Computed values

| compound | space group | case | method | remark | result | measured |
|---|---|---|---|---|---|---|
| ZnGeN2 | P3m1 | +2.4% biaxial strain in the (10-10) plane | revPBE+D3(BJ) | doubtful: the gap is so narrow that the bands may be crossed or inverted | computed band gap 0.05 eV | unstrained ZnGeN2 (Pna21): band gap = 3.2 eV |
| SnSiGe2 | P31m, trigonal | biaxial ε_∥ = -1.5%, (0001) plane | DFT (PBEsol) | - | unit cell dimension a 7.009 angstrom; unit cell dimension c 6.832 angstrom; density ρ 5.005 g cm⁻³; average nearest-neighbor distance ⟨d_NN⟩ 2.439 angstrom; d_min(Si–first shell) 2.396 angstrom; maximum first-shell Si–neighbour separation r_max 2.524 angstrom | - |
| Sn2C3Si3 | P3m1 | - | DFT (r2SCAN) | - | volume 17.4 Å³ per atom | - |
| MgMnZnN3 | Cc, monoclinic | biaxial ε_∥ = +1.2%, (100) plane | DFT (PBE) | - | magnetization M 0.33 μ_B/atom | - |
| 6H-RbMgF3 | - | - | DFT (PBEsol) | - | unit cell dimension a 5.830 angstrom; unit cell dimension c 14.23 angstrom; density ρ 3.967 g cm⁻³; average nearest-neighbor distance ⟨d_NN⟩ 2.177 angstrom; d_min(Rb–first shell) 2.866 angstrom; maximum first-shell Rb–neighbour separation r_max 3.043 angstrom | a = 5.837, c = 14.209 Å (6-layer polytype, single crystal, 301 K, single-crystal X-ray diffraction) |
| ScPb2TaO6 | Amm2 | - | DFT (r2SCAN) | doubtful: it includes the strain energy of another functional's geometry | formation energy from the elements -2.63 eV/atom | - |
| Ba2TiSnO6 | P4/mmm, tetragonal | - | SevenNet-l3i5+D3(BJ) (machine-learned potential) | - | volume 13.6 Å³ per atom | - |
| Mg2ZnO3 | P-3m1, trigonal | ε_[0001] = -2%, uniaxial | DFT (PBEsol) | - | E_strain 3.624 meV per atom; uniaxial stress (tension positive) -5.842 GPa | - |